DFT results

Formula	Symmetry	observed	Theory	Remark	Net magnetic moment [μB per atom]
Li2NiMn(PO4)2	Pmc21	-	r2SCAN+U	-	0.21
BaBS3	P1	-	r2SCAN+rVV10	-	0.00
MoPd4	R-3m, No. 166	-	optB86b-vdW	-	0.00
LiRu2Si	Fm-3m, No. 225	-	r2SCAN	-	0.00
Ba3Cu4As4	C2/m, No. 12	-	r2SCAN	-	0.00
SrCu4As2	R-3m, No. 166	-	rev-vdW-DF2	-	0.00
Zn3TeS2	Cc, No. 9	-	r2SCAN	-	0.00
GdNiAl	P-62m, No. 189	-	r2SCAN	the magnetic order is undecided	2.45
NaCaMgFeSi4O12	C2, No. 5	-	r2SCAN+U	-	0.00
In2Pb3Bi2	Pnnm	-	r2SCAN+rVV10	-	0.00
Ti3Mo3B4	Amm2, No. 38	-	r2SCAN	-	0.00
magnesium orthotitanate	C2/m, No. 12	-	r2SCAN	-	0.00
K4Fe3F12	R-3m, No. 166	net moment = 0.285 μB/atom (at 10 K, by magnetisation and neutron diffraction, on a powder)	r2SCAN+U	the magnetic order is undecided	0.32
Hg4CdSe5	I-4m2, No. 119	-	r2SCAN+rVV10	-	0.00
MgMnO4	Cmcm	-	r2SCAN	-	0.17
beta-magnesium arsenide	-	-	HSE06	-	0.00
NiSi3P4	I-42m, No. 121	-	r2SCAN+rVV10	-	0.00
Lu2C	R-3m	-	r2SCAN	the magnetic order is undecided	0.06
DyAuIn	P-62m	-	r2SCAN	4f moments left out	0.00
pyrochlore Y2Mn2O7	-	saturation moment per atom = 0.4818 μB (powder, 5 K, magnetization versus field)	r2SCAN+U	-	0.55
Ta3NbC2	P3m1, No. 156	-	r2SCAN	-	0.00
beta-zinc molybdate	-	-	r2SCANh	-	0.00
ThHf2N4	Pnma, No. 62	-	HSE06	-	0.00
aluminum arsenide	-	-	r2SCAN	-	0.00
MnTa2S4	P-3m1	-	r2SCAN+rVV10	-	0.00
fluorite-type purple plague	-	-	revTPSS	-	0.00
Li3BiS3	R-3, No. 148	-	r2SCAN	-	0.00
osmium disilicide	Cmce, No. 64	-	r2SCAN	-	0.00
Pd13Se2	P-1	-	r2SCAN	-	0.00
Na12LiTl6	R-3, No. 148	-	r2SCAN+rVV10	-	0.00
YPdF6	P-1, No. 2	-	r2SCAN+rVV10	-	0.00
Nd6MgS8	Fm-3m, No. 225	-	r2SCAN+rVV10	4f moments left out	0.00